Calculations on an arsenic-on-sulfur substitution in a sheet of GaS (in-plane strain εxx = εyy = +1.2%, 5.56% As) with HSE03 (remark: doubtful) yield an E_vac − E_VBM of 6.26 eV.
Calculations on the rock-salt MgO (001) surface (8.4-Å-thick slab) with PBEsol yield an E_vac − E_VBM of 5.28 eV. In experiments on MgO (Fm-3m), the ionisation energy is 6.7 eV (MIES).
Calculations on a neutral hafnium vacancy in a sheet of PtZrHfS6 (36-atom supercell) with r2SCAN+rVV10 yield an E_vac − E_VBM of 6.83 eV.
With PBEsol, we obtain for the (11-20) surface of NaLuS2 [R-3m] (5.8 Å film) an E_vac − E_VBM of 4.61 eV.
With LDA, we obtain for a two-dimensional (2D) nanosheet of B2CSe [#160] (2-layer) (remark: doubtful) an E_vac − E_VBM of 4.06 eV.
Calculations on a two-dimensional (2D) nanosheet of ScGe2SbSe5 [#156] (1 layer thick) with rSCAN (remark: doubtful) yield an E_vac − E_VBM of 5.02 eV.
Calculations on a (110)-oriented slab of GaAs (thickness ≈ 8 Å, N substituted for the outermost As) with LDA yield an E_vac − E_VBM of 5.29 eV.
Calculations on a neutral selenium vacancy (next to 3 In) in a sheet of GaInSe2 (supercell of 36 atoms at an in-plane biaxial strain of +2%) with PBE+D3 (remark: doubtful) yield an E_vac − E_VBM of 5.44 eV.
Calculations on a sheet of ScSbSeTe2 with SCAN yield an E_vac − E_VBM of 5.48 eV.
With r2SCAN, we obtain for the (010) surface of TiGeO4 [Cmmm] (6.4 Å film) an E_vac − E_VBM of 8.21 eV.
With HSE06@PBE, we obtain for the β-Si3N4 (0001) surface (4.4-Å-thick slab) an E_vac − E_VBM of 6.75 eV.
Calculations on the (11-20) surface of SrMgSeTe [R3m] (8.7 Å film) with vdW-DF-cx yield an E_vac − E_VBM of 4.67 eV.
Calculations on a two-dimensional (2D) nanosheet of Pt2Pd2Te3SeS4 with HSE06@PBE (remark: doubtful) yield an E_vac − E_VBM of 5.66 eV.
With PBEsol, we obtain for the AlIn2Sb3 (11-20) surface [#156] (6.8-Å-thick slab) an E_vac − E_VBM of 4.73 eV.
Calculations on the (100) surface of In2GaAs3 [I-4m2] (6.3 Å film) with PBEsol yield an E_vac − E_VBM of 4.89 eV.
With LDA, we obtain for a two-dimensional (2D) nanosheet of δ-GaSe (2-layer) an E_vac − E_VBM of 5.65 eV. Experiment gives GaSe (P-6m2) an ionisation energy of 5.4 eV (ultraviolet photoemission in ultrahigh vacuum).
With PBE, we obtain for the (100) surface of Ta2O5 [Cmmm] (5.8 Å film) an E_vac − E_VBM of 6.07 eV.
Calculations on a two-dimensional (2D) nanosheet of SnHfS4 [#12] (1 layer thick) with PBE+D3(BJ) yield an E_vac − E_VBM of 6.55 eV.
Calculations on the AlGa4As5 (010) surface [#8] (8.0-Å-thick slab) with LDA yield an E_vac − E_VBM of 5.24 eV.
With HSE06@PBE, we obtain for a two-dimensional (2D) nanosheet of LaOI [#129] (2-layer) an E_vac − E_VBM of 7.14 eV.
With r2SCAN+D3(BJ), we obtain for a two-dimensional (2D) nanosheet of tetragonal CuI (3-layer) an E_vac − E_VBM of 4.81 eV. Experimentally, CuI (F-43m) has an ionisation energy of 5.2 eV.
Calculations on the BiAgO2 (110) surface [#26] (7.0-Å-thick slab) with PBE yield an E_vac − E_VBM of 3.94 eV.
Calculations on the GeSiO4 (100) surface [#12] (13.1-Å-thick slab) with PBEsol+D3(BJ) yield an E_vac − E_VBM of 6.15 eV.
Calculations on a two-dimensional (2D) nanosheet of Cr2O5 [#59] (1 layer thick) with rev-vdW-DF2 (remark: doubtful) yield an E_vac − E_VBM of 6.81 eV.